Calculated properties

We ran revTPSS on tetragonal U₃Si and found that its net magnetic moment is 0.00 μB/atom.

We ran HSE06 on t-ZrO₂ (on the r2SCAN structure) (remark: on the structure from r²SCAN) and found that its electronic permittivity is 4.74. When it is measured, the electronic permittivity is 4.9 (tetragonal, orientation average).

When SnSr₂S₃F₂ (space group Pnma) (on the r2SCAN structure) is calculated with G0W0@r2SCAN, the calculated least direct gap is 3.97 eV.

We ran HSEsol on YB₆ (space group Pm3̄m) and found that its formation energy is -0.43 eV/atom.

When scheelite-type ZrGeO₄ is calculated with optB88-vdW, the bulk modulus is 212 GPa. As measured, it has a bulk modulus of 238 GPa.

When alpha-PtTi is calculated with PET-OMATPES (a learned potential that was trained on r2SCAN), at its own relaxed structure and not DFT's, the volume is 15.4 Å³/atom. In the lab, PtTi (Pm-3m) shows a volume of 16.26 Å³/atom (diffraction).

When CuRb₂Cl₄ (space group Cmce) is calculated with LDA, the isotropic shear modulus is 10.7 GPa, the isotropic Young's modulus is 28.8 GPa, the isotropic Poisson's ratio is 0.344, the elastic constant C11 is 50.5 GPa, the elastic constant C12 is 15.0 GPa and the elastic constant C13 is 23.0 GPa.

We ran PBE+D3 on rocksalt BaS and found that its static dielectric constant is 14.3. Experiment gives BaS (Fm-3m) a static permittivity of 11.3.

We ran RPBE on Os₄CeP₁₂ (space group Im3̄) and found that its spin moment of Ce is 0.00 μB.

When PdGd (space group Cmcm) is calculated with r2SCAN+rVV10, the spin moment of Gd is 7.13 μB.

We ran revPBE+D3 on ZnY₂BaO₅ (space group Pnma) and found that its formation energy is -2.90 eV/atom.

We ran HSEsol on NiSO₄ (space group Cmcm) (remark: in its own antiferromagnetic order) and found that its net magnetic moment is 0.00 μB/atom.

When BaTe4O9 (space group C2/c) is calculated with LDA (remark: of the electrons alone, at long wavelengths), the refractive index is 2.19 and the birefringence is 0.170.

We ran revPBE on Ti₂GeC MAX phase (space group P6₃/mmc) and found that its lattice constant a is 3.103 Å and its lattice constant c is 13.093 Å. When Ti2GeC (P63/mmc) is measured, a = 3.079 Å (powder).

We ran revPBE on double perovskite TiMgLa₂O₆ and found that its volume is 12.8 Å³/atom. In experiments on TiMgLa2O6 (P21/c), the volume is 12.10 Å³/atom (diffraction).

When NiGd (space group Cmcm) is calculated with HSE06+D3, the formation energy is -0.37 eV/atom. In the lab, it shows a formation enthalpy of -60.6 kJ/mol (powder, direct synthesis calorimetry).

When FePb₄Sb₆S₁₄ (space group P2₁/c) is calculated with HSE06+D3 (remark: D3 may have made this false), the lattice constant a is 3.960 Å, the lattice constant b is 18.779 Å, the lattice constant c is 15.397 Å and the cell angle β is 91.50 degrees.

We ran HSEsol on Ni₅Pr (space group P6/mmm) (remark: 4f moments left out) and found that its spin moment of Ni is 0.66 μB.

When B33 NiZr (space group Cmcm) is calculated with PET-OMat (a learned potential that was trained on PBE), at its own relaxed structure and not DFT's, the formation energy is -0.48 eV/atom. When it is measured, the formation enthalpy is -97.1 kJ/mol (powder, calorimetry).

When EuBiW2O9 (space group Pnma) is calculated with LDA, the lattice constant a is 32.111 Å, the lattice constant b is 5.603 Å and the lattice constant c is 3.899 Å. In the lab, EuBiW2O9 (Pnma) shows a = 32.295, b = 5.652, c = 3.985 Å (293 K, diffraction, on the paper's own axes).

When GaGd₄SbS₉ (space group Aea2) is calculated with r2SCANh, the calculated least direct gap is 3.22 eV. Experimentally, it has a band gap of 2.41 eV (orthorhombic).

When RhGa3 (space group P42/mnm) is calculated with MACE-MPA-0 (a learned potential that was trained on PBE), at its own relaxed structure and not DFT's, the volume is 17.9 Å³/atom. In experiments on RhGa3 (Cmc21), the volume is 15.56 Å³/atom (diffraction).

When trigonal ZrLi₂F₆ is calculated with HSE06, the calculated band gap is 9.15 eV.

When rock-salt BaO (space group Fm-3m) is calculated with r2SCANh (remark: without LO-TO splitting), the highest zone-center phonon frequency is 110 cm-1. Experimentally, it has a highest zone-centre phonon of 146 cm⁻¹ (infrared TO mode).